Y3FeB7 (Cmcm): theory against experiment

Volume. Calculations give 11.4 Å³/atom with CHGNet 0.3.0 (machine-learned potential), 11.06 Å³/atom with DFT-PBEsol, 11.35 Å³/atom with DFT-r2SCAN and 11.32 Å³/atom with DFT-PBE. Measurements give 11.59 Å³/atom (diffraction).